Computed values

r²SCAN run on Cu2BiMn3O8 (#159) finished: maximum local spin moment = 3.640 μB
GGA-PBE run on LaFe8Si5 (#140) finished: maximum local spin moment = 1.800 μB
GGA-PBE run on Fe9Ir3B4 (#6) finished: maximum local spin moment = 2.530 μB
GGA-PBE run on Ti4CoBi2 (#140) finished: maximum local spin moment = 0.000 μB
PBE+U run on Sr3LaFeO6 (#167) finished: maximum local spin moment = 4.220 μB
GGA-PBE run on CaNi4Al8 (#139) finished: maximum local spin moment = 0.000 μB
GGA-PBE run on ScRu3Fe3P4 (P-6m2) finished: maximum local spin moment = 0.810 μB
r²SCAN run on SrLaCrO4 (P212121) finished: maximum local spin moment = 2.760 μB; vs experimental value: SrLaCrO4 (tetragonal K2NiF4-type layered perovskite, I4/mmm): ordered moment = 2.25 μB (single crystal, for Cr, 4 K, single-crystal neutron diffraction)
GGA-PBE run on Sc2FeRh5B2 (#127) finished: maximum local spin moment = 3.180 μB
r²SCAN run on Sr2CrV2O9 (Cc) finished: maximum local spin moment = 1.050 μB
PBE+U run on Fe4Co5Zn3O16 (#115) finished: maximum local spin moment = 4.290 μB
PBE+U run on SrMn3Sn4O12 (Im-3) finished: maximum local spin moment = 4.620 μB
PBE+U run on LiSrVF6 (#163) finished: maximum local spin moment = 1.890 μB
HSEsol run on CuGaCr2Se6 (R3), +0.5% uniaxial strain along [0001] finished: maximum local spin moment = 3.077 μB
r²SCAN run on Rb2ZnV2O7 (#9) finished: maximum local spin moment = 0.000 μB
GGA-PBE run on V9Ni2P4 (#127) finished: maximum local spin moment = 0.000 μB